Calculated properties

When Se at the Te position in WMo2S5Te (space group P3m1, No. 156) (1 out of 7) is calculated with r²SCAN+rVV10, the unit cell dimension a is 3.223 Å, the c-axis length is 19.09 Å, the ⟨d⟩ from the doped site to its 3 NNs is 2.509 Å and the volumetric strain based on volume per atom is -0.323 %.
We ran r²SCAN on Ag8Cu (space group P-3m1, No. 164) and found that its unit cell dimension a is 2.890 Å and its c-axis length is 20.76 Å.
When Se at the O position (next to 1 Nb) in wolframite InNbO4 (1 out of 16) is calculated with HSE, the unit cell dimension a is 5.013 Å, the length of lattice vector b is 6.046 Å, the c-axis length is 5.180 Å, the d_avg (doped site to nearest atom) is 2.474 Å and the volumetric strain based on volume per atom is 8.488 %.
When Zn at the Hf position in HfSi2 (space group C2/c, No. 15) (1 out of 10) is calculated with r²SCAN, the unit cell dimension a is 3.655 Å, the length of lattice vector b is 14.75 Å, the c-axis length is 3.627 Å, the ⟨d⟩ from the doped site to its 10 NNs is 2.808 Å and the volumetric strain based on volume per atom is 0.705 %.
When CdHg3ZnS5 (space group Cm, No. 8) is calculated with r²SCAN, the unit cell dimension a is 7.090 Å, the length of lattice vector b is 4.094 Å and the c-axis length is 17.08 Å.
We ran r²SCAN on Zr5Rh2Pt (space group Fmmm) and found that its unit cell dimension a is 9.588 Å, its length of lattice vector b is 9.588 Å and its c-axis length is 13.76 Å.
When TiPt2Cu (space group I4/mmm) is calculated with r²SCAN, the unit cell dimension a is 3.926 Å, the c-axis length is 7.407 Å, the density is 14.59 g/cm³, the average nearest-neighbor distance is 2.699 Å and the shortest interatomic contact is 2.699 Å.
When Sc at the Y position in Y2IrAl3 (space group P63/mmc, No. 194) (1 out of 12) is calculated with r²SCAN, the unit cell dimension a is 5.495 Å, the c-axis length is 8.676 Å, the ⟨d⟩ from the doped site to its 16 NNs is 3.198 Å and the volumetric strain based on volume per atom is -0.859 %.
We ran r²SCAN on Cl substituting for Se (next to 3 Cd and 1 Zn) in MgCd2Zn3Se6 (space group Cm) (16.7% Cl) and found that its unit cell dimension a is 15.57 Å, its length of lattice vector b is 4.082 Å, its c-axis length is 9.809 Å, its ⟨d⟩ from the doped site to its 4 NNs is 2.700 Å and its volumetric strain based on volume per atom is 0.909 %.
We ran r²SCAN on Sr2PtLi (space group Cm, No. 8) and found that its unit cell dimension a is 7.634 Å, its length of lattice vector b is 4.394 Å, its c-axis length is 8.240 Å, its density is 4.774 g/cm³, its average nearest-neighbor distance is 2.880 Å and its Sr–neighbour distance averaged over the 6 closest atoms is 3.224 Å.
When Zn substituting for Mn in YMn3Al4O12 (space group Im-3) (1 in 6) is calculated with r²SCAN (remark: not the ground state), the unit cell dimension a is 7.169 Å, the ⟨d⟩ from the doped site to its 4 NNs is 1.955 Å and the volumetric strain based on volume per atom is 0.099 %.
We ran r²SCAN on WPt12Al3 (space group P4/mmm, No. 123) and found that its unit cell dimension a is 3.911 Å and its c-axis length is 15.63 Å.
We ran GGA-PBEsol on Au at the Zn position in ZnHgSSe (space group Cm, No. 8) (-3% biaxial strain in the (10-10) plane (indexed on the ordered cell), 25% Au doping) and found that its unit cell dimension a is 7.358 Å, its length of lattice vector b is 3.939 Å, its c-axis length is 6.485 Å, its ⟨d⟩ from the doped site to its 4 NNs is 2.500 Å and its volumetric strain based on volume per atom is 1.218 %.
When Pd at the Ir position in CrIr (space group P-6m2, No. 187) (1 out of 18) is calculated with r²SCAN, the unit cell dimension a is 2.665 Å, the c-axis length is 4.194 Å, the ⟨d⟩ from the doped site to its 12 NNs is 2.646 Å and the volumetric strain based on volume per atom is 0.068 %.
We ran r²SCAN on Ti at the Ca position in CaGa4O7 (space group C2/c, No. 15) (1 out of 4) and found that its unit cell dimension a is 12.96 Å, its length of lattice vector b is 9.094 Å, its c-axis length is 5.598 Å, its ⟨d⟩ from the doped site to its 5 NNs is 2.170 Å and its volumetric strain based on volume per atom is -1.574 %.
We ran r²SCAN on a Zr substitutional (12-fold site) in W (space group Pm-3n, No. 223) (1 out of 32) and found that its unit cell dimension a is 5.070 Å, its ⟨d⟩ from the doped site to its 12 NNs is 2.882 Å and its volumetric strain based on volume per atom is 0.949 %.
When Sb at the S position in hexagonal GaS (1 out of 16) is calculated with r²SCAN+D3(BJ), the unit cell dimension a is 3.605 Å, the c-axis length is 15.64 Å, the ⟨d⟩ from the doped site to its 3 NNs is 2.607 Å and the volumetric strain based on volume per atom is 2.283 %.
We ran r²SCAN on Sc4NiIn3 (space group P4/mmm, No. 123) and found that its unit cell dimension a is 3.196 Å and its c-axis length is 16.19 Å.
We ran r²SCAN on CsCuBi2S4 (space group Cmcm) and found that its unit cell dimension a is 4.081 Å, its length of lattice vector b is 14.21 Å and its c-axis length is 14.45 Å.
When LaRh2Zn5 (space group Immm, No. 71) is calculated with r²SCAN, the unit cell dimension a is 4.011 Å, the length of lattice vector b is 7.482 Å and the c-axis length is 9.276 Å.
We ran GGA-PBEsol on CePtIn (space group P-62m, No. 189) and found that its unit cell dimension a is 7.489 Å and its c-axis length is 4.058 Å. When it is measured, a = 7.653, c = 4.068 Å.
We ran r²SCAN on Fe substituting for Cu (site 1 of 2) in AgCu6In (space group P-6m2) (1 in 18) and found that its unit cell dimension a is 5.341 Å, its c-axis length is 4.332 Å, its ⟨d⟩ from the doped site to its 12 NNs is 2.667 Å and its volumetric strain based on volume per atom is 0.496 %.
We ran r²SCAN on Sb at the Te position (site 2 of 4) in BaCu6SeTe6 (space group P2, No. 3) (1 out of 12) and found that its unit cell dimension a is 6.951 Å, its length of lattice vector b is 6.973 Å, its c-axis length is 7.016 Å, its ⟨d⟩ from the doped site to its 3 NNs is 2.611 Å and its volumetric strain based on volume per atom is -0.292 %.
When Sn substituting for Sb in Cs2Ba3Cu2Sb2S10 (space group P-1) (1 in 4) is calculated with r²SCAN, the unit cell dimension a is 7.507 Å, the length of lattice vector b is 8.996 Å, the c-axis length is 9.467 Å, the ⟨d⟩ from the doped site to its 3 NNs is 2.519 Å and the volumetric strain based on volume per atom is 0.545 %.
When As at the S position (site 3 of 3) in HfSn3S3Se5 (space group P3m1, No. 156) (1 out of 9) is calculated with rVV10, the unit cell dimension a is 3.859 Å, the c-axis length is 23.63 Å, the ⟨d⟩ from the doped site to its 3 NNs is 2.774 Å and the volumetric strain based on volume per atom is -0.516 %.
We ran r²SCAN on HfPt7 (space group I4/mmm, No. 139) and found that its unit cell dimension a is 3.970 Å, its c-axis length is 15.96 Å, its density is 20.38 g/cm³, its average nearest-neighbor distance is 2.786 Å and its shortest interatomic contact is 2.784 Å.
When LaIr3Rh2 (space group Cmmm) is calculated with GGA-PBEsol, the unit cell dimension a is 5.274 Å, the length of lattice vector b is 9.125 Å, the c-axis length is 4.294 Å, the density is 14.81 g/cm³, the average nearest-neighbor distance is 2.699 Å and the Ir–neighbour distance averaged over the 8 closest atoms is 2.634 Å.
When BaZnP2O7 (space group P-1, No. 2) is calculated with r²SCAN, the unit cell dimension a is 5.310 Å, the length of lattice vector b is 7.363 Å and the c-axis length is 7.595 Å.
We ran r²SCAN on Cd substituting for Ga in Zn2GaNO2 (space group Cmc21) (1 in 6) and found that its unit cell dimension a is 9.726 Å, its length of lattice vector b is 5.622 Å, its c-axis length is 5.243 Å, its ⟨d⟩ from the doped site to its 4 NNs is 2.163 Å and its volumetric strain based on volume per atom is 2.078 %.
When Mo at the Mn position in MnAu7 (space group C2/m, No. 12) (1 out of 4) is calculated with GGA-PBEsol, the unit cell dimension a is 5.781 Å, the length of lattice vector b is 5.774 Å, the c-axis length is 8.520 Å, the ⟨d⟩ from the doped site to its 12 NNs is 2.843 Å and the volumetric strain based on volume per atom is 0.161 %.
When L12 Ni3Ge is calculated with r²SCAN, the unit cell dimension a is 3.533 Å, the density is 9.368 g/cm³, the average nearest-neighbor distance is 2.498 Å and the Ge–neighbour distance averaged over the 12 closest atoms is 2.498 Å. In experiments on it, a = 3.57 Å (ordered Cu3Au type).
When CaRuAsF (space group P4/nmm) is calculated with r²SCAN, the unit cell dimension a is 4.053 Å, the c-axis length is 8.109 Å, the density is 5.862 g/cm³, the average nearest-neighbor distance is 2.396 Å and the shortest interatomic contact is 2.370 Å.